| Formula | Space group | Case | Theory | Remark | Result | experimental value |
|---|---|---|---|---|---|---|
| ZrSnS4 | P2/m, #10 | - | HSE06 | - | calculated bandgap energy 0.48 eV | - |
| Sr4ZrSn3O12 | P4/m | - | PBE | - | V/N 13.8 Å^3/atom | - |
| ordered Sn0.375Si0.125Ge0.5 | P3m1, #156 | neutral vacant Sn site (Va_Sn) (site 1 of 3), 32-atom simulation cell, with respect to the elemental phases | LDA | - | ΔEf 1.90 eV | - |
| HfTa4C5 | R-3m, #166 | - | r²SCAN+D3(BJ) | - | D(E) averaged from about 0.4 eV below to about 0.4 eV above EF 0.272 states/eV per atom | - |
| low cristobalite (SiO2) | - | (001) surface, thickness t = 5.3 Å | HSE06@PBE | - | calculated bandgap energy 5.25 eV | bulk SiO2 (quartz, P3121): band gap 9.0 eV (approximate) |
| WSSe | Imm2, #44 | - | PBE+D3(BJ) | - | lattice parameter a 3.217 Å; cell length b 25.14 Å; lattice parameter c 5.563 Å; crystallographic density Dx 8.706 g/cc; mean NN distance 2.449 Å; mean spacing of neighbouring layers 6.286 Å | - |
| Al5GaN6 | P31m | Zn substituting for Al (site 2 of 2), 20% Zn | LDA | - | lattice parameter a 5.376 Å; lattice parameter c 5.084 Å; average distance from the dopant site to its 4 nearest neighbors 1.981 Å; relative change in volume per atom 2.023 % | - |
| Ag2Ti2SiGe (100) surface | Pmn21, #31 | thickness t = 5.7 Å | r2SCAN | - | E_vac − EF 4.34 eV | - |
| TaB (001) surface | Fm-3m, #225 | thickness t = 13.8 Å | PBEsol | - | calculated bandgap energy 0.00 eV | bulk TaB (Cmcm): band gap 0 eV (a metal, no gap) |
| LiSbTe2 (10-10) surface | P-3m1, #164 | thickness t = 3.7 Å | PET-OMAD-S (machine-learned potential) | - | surface energy 0.41 J m-2 | - |
| CsI | Fm-3m | (110) surface, 8.1 Å film | PBE+D3(BJ) | doubtful: it includes the strain energy of another functional's geometry | surface energy 0.22 J m-2 | - |
| Ti3Co2NiSi3 | Amm2 | - | PBE | - | lattice parameter a 3.703 Å; cell length b 10.44 Å; lattice parameter c 6.075 Å; crystallographic density Dx 5.718 g/cc; mean NN distance 2.415 Å; average distance from Si to its 9 nearest neighbors 2.481 Å | - |
| zinc-blende CdS (110) surface | F-43m, #216 | thickness t = 6.3 Å | SCAN | - | electron affinity χ 4.09 eV | CdS (P63mc): electron affinity 4.5 eV (approximate value) |
| Al4SbPAs2 | Pm, #6 | neutral vacant P site (Va_P), 32-atom simulation cell, with respect to the elemental phases | SevenNet-l3i5+D3(BJ) (machine-learned potential) | - | ΔEf 3.57 eV | - |
| InGaZnO4 | R3m, #160 | Al on the Zn site (Al_Zn), substitution level 1/7 | LDA | doubtful: it includes the strain energy of another functional's geometry | ΔE_sub -3.30 eV | - |
| NaNbO3 | R3c | (11-20) surface, 8.1 Å film | PBEsol | - | electron affinity χ 4.16 eV | - |
| PdAg2 (100) surface | C2/m, #12 | thickness t = 9.2 Å | PBEsol | - | surface energy 1.21 J m-2 | - |
| CaS | R-3m, #166 | P on the S site (P_S), biaxial ε∥ = +1.2% on (111), doping level 1/16 | PBE | - | total spin magnetic moment of the cell 0.996 Bohr magnetons; maximum local spin moment 0.291 Bohr magnetons | - |
| ZrGa3 | I4/mmm, #139 | - | PBE | - | V/N 17.6 Å^3/atom | volume 17.21 Å³/atom (diffraction) |
| ordered Si2.5Ge0.5N4 | I-4, #82 | - | PET-OMat-S+D3(BJ) (machine-learned potential) | - | K0 246 GPa | - |
| VMoN2 | P-6m2, #187 | Sb on the Mo site (Sb_Mo), substitution level 1/8 | optB88-vdW | doubtful: it includes the strain energy of another functional's geometry | ΔE_sub 5.63 eV | - |
| Cs3RbPd2Bi2As2 | Amm2, #38 | - | PBE | - | crystallographic density Dx 5.398 g/cc; mean NN distance 3.018 Å; lattice parameter a 6.656 Å; cell length b 7.314 Å; lattice parameter c 15.98 Å; average distance from Cs to its 2 nearest neighbors 3.705 Å | - |
| ordered Hf0.5Ti0.5O2 | Pmmm, #47 | - | r2SCAN | - | V/N 11.5 Å^3/atom | - |
| PbLa2O4 | Cmcm, #63 | - | r2SCAN | - | electron effective mass 0.65 m0 | - |